Computed values

When GeTi3O8 (C222) (on the lattice of HfTi3O8) is calculated with GFN1-xTB (tight binding), the theoretical bandgap is 2.00 eV.
We ran rSCAN on wurtzite ZnSe (P63mc) (+0.75% biaxial strain in the (0001) plane) and found that its theoretical bandgap is 1.91 eV. As measured, unstrained ZnSe (wurtzite, P63mc) has a band gap of 2.8 eV (0 K, direct).
We ran HSE06@PBE on Mg4TeSSe2 (Pm) and found that its theoretical bandgap is 2.70 eV.
We ran PBEsol on orthorhombic ordered TiW0.5Mo0.5Si2 (#25) (+1.5% biaxial strain parallel to (001)) and found that its theoretical bandgap is 0.00 eV.
When wurtzite MgO (on the lattice of ZnO) is calculated with HSEsol, the theoretical bandgap is 5.21 eV. Experiment gives unstrained MgO (Fm-3m) a band gap of 7.77 eV.
When VTa2NbO8 (Pmmm) is calculated with HSE06, the theoretical bandgap is 0.00 eV.
We ran GW (G0W0@PBEsol) on ordered Hf$_{0.25}$Zr$_{0.75}$O$_{2}$ (P-4m2, no. 115) (+6.75% shear strain between [001] and [110]) and found that its theoretical bandgap is 5.78 eV.
When Mo$_{3}$Ta$_{3}$N$_{4}$ (P4mm, no. 99) (+6.75% shear strain between [001] and [110]) is calculated with revPBE, the theoretical bandgap is 0.00 eV.
We ran PBEsol on CuAgPt$_{2}$ (Fm-3m, no. 225) and found that its theoretical bandgap is 0.00 eV.
When Zr$_{2}$SrBaO$_{6}$ (Fm-3m, no. 225) is calculated with HSE06@PBE, the theoretical bandgap is 5.16 eV.
We ran HSE06@PBE on ordered Mg$_{0.25}$Zn$_{0.75}$S (P3m1, no. 156) (-1.2% uniaxial strain along [0001]) and found that its theoretical bandgap is 3.61 eV. In experiments on Mg0.25Zn0.75S (alloy, P63mc), the band gap is 3.95 eV (film, 300 K, optical transmission).
When In$_{4}$CdAs$_{4}$S (R3m, no. 160) (+0.5% biaxial strain in the (10-10) plane) is calculated with r2SCAN+D3(BJ) (remark: doubtful: the gap is so narrow that the bands may be crossed or inverted), the theoretical bandgap is 0.07 eV.
When a 2D form of GeSb$_{2}$Se$_{2}$Te$_{2}$ (-1% uniaxial strain in its plane, at right angles to a shortest lattice vector) is calculated with HSE06@PBE, the theoretical bandgap is 0.88 eV.
When ZrAl$_{2}$SrO$_{6}$ (R32, no. 155) is calculated with B3LYP, the theoretical bandgap is 5.46 eV.
When ordered W$_{0.75}$Mo$_{0.25}$O$_{3}$ (Pmm2, no. 25) (+0.75% biaxial strain in the (001) plane) is calculated with HSE06@PBE, the theoretical bandgap is 1.95 eV.
We ran HSE06@PBE on beta-GaS (P6$_{3}$/mmc, no. 194) (+1.5% biaxial strain in the (0001) plane) and found that its theoretical bandgap is 2.14 eV. Experimentally, unstrained GaS (P63/mmc) has a band gap of 2.5 eV.